DFT results

WRuCu2 [I4/mmm] / r2SCAN / volume 13.2 Å³ per atom
AgPbP [R3m] / HSE06 / density 6.438 g/cm³ / nearest-neighbor distance averaged over all atoms 2.475 Å / lattice parameter along the a axis 4.018 Å / length of lattice vector c 19.16 Å / Pb-site bond length averaged over the 4 nearest neighbours 2.661 Å
In4SOTe4 [Imm2] / PBEsol / maximum zone-centre phonon frequency ω_max of the modelled cell 651.4 1/cm
hexagonal diamond silicon, (0001) biaxial strain, ε∥ = +1.5%, ε⊥ = 0 / r2SCAN (remark: without LO-TO splitting) / ω_max(Γ) 503 1/cm [observed: unstrained Si (4-layer polytype, P63/mmc): highest zone-centre phonon = 516 cm⁻¹ (powder, Raman at room temperature)]
AuAlS2 [C2/c], biaxial ε∥ = -1.5%, (001) plane / PET-OMat-S (machine-learned potential) / strain energy 3.227 meV atom⁻¹ / average in-plane stress (tensile positive) -1.748 GPa
TaAlW2 [Fm-3m] / PBEsol / volume 15.9 Å³ per atom
HgMn3STe3 [Amm2], at the lattice parameters of HgZn3STe3 / HSEsol / net magnetization 1.87 μB/atom
KClF6 [R-3] / r2SCAN (remark: doubtful: two programs disagree under PBEsol) / min. optical phonon freq. at Γ (imag. as negative) 65.52 1/cm
Sr4Au2N [I4/mmm] / PBEsol / K0 40 GPa
Nb2VAu [P4/mmm] / r2SCAN / ab-plane ρ × λ 9.489 10⁻¹⁶ Ω m² / ρλ along the c-axis 8.427 10⁻¹⁶ Ω m²
TiW3CN3 [Pmm2] / r2SCAN / electron-phonon coupling constant λ 0.342 / average distance an electron travels between collisions at room temperature 8.657 nm
Pd2AuCu [P4/mmm] / EAM (force field) / volume 14.6 Å³ per atom
disilver trioxide [Fdd2] / vdW-DF2 / volume 14.0 Å³ per atom [observed: volume = 12.36 Å³/atom (diffraction)]
ordered Sn0.5Ge0.5 [P3m1], pressurized to 4.5 GPa / PBEsol / average DOS within approximately ±0.2 eV of the Fermi level 0.151 states/eV per atom
CuAl2AsS2 [I-4m2] / PET-OMAD-S (machine-learned potential) (remark: without LO-TO splitting) / ω_max(Γ) 438 1/cm
Cd3IrAu2 [P4/mmm] / PET-OMAD-S (machine-learned potential) / C44 47.61 GPa / Voigt-Reuss-Hill Poisson ratio ν_VRH 0.395 / polycrystalline longitudinal elastic wave velocity vl 3.351 km s⁻¹ / transverse elastic wave velocity in the polycrystal 1.396 km s⁻¹ / ΘD (elastic) 181.1 K
Sn4CdSTe4 [R3m] / PET-OMat-S (machine-learned potential) / formation energy -0.31 eV/atom
TiNbSi2As2 [P4mm] / HSE06 / K0 157 GPa
AlB2P2As [Imm2] / MACE-MPA-0 (machine-learned potential) / K0 96 GPa
BaCaIr2Ge6 [Amm2], pressurized to 3 GPa / HSEsol+SOC / calculated energy gap 0.00 eV
Ag2GaBO4 [I-4], biaxial ε∥ = +1.5%, (001) plane / LDA / strain energy 1.774 meV atom⁻¹ / average in-plane stress (tensile positive) 1.821 GPa
1T-TaS2 [P-3m1], +2.4% biaxial strain in the (0001) plane / r2SCAN+D3(BJ) / volume 20.1 Å³ per atom [observed: unstrained TaS2 (Fmm2): volume = 35.06 Å³/atom (diffraction)]
MgScNS [P4/mmm] / PBEsol (remark: doubtful) / n∞ (orientational average) 3.183
AlN [P42/mnm] / PBEsol+D3(BJ) / volume 10.8 Å³ per atom [observed: AlN (P63mc): volume = 10.43 Å³/atom (diffraction)]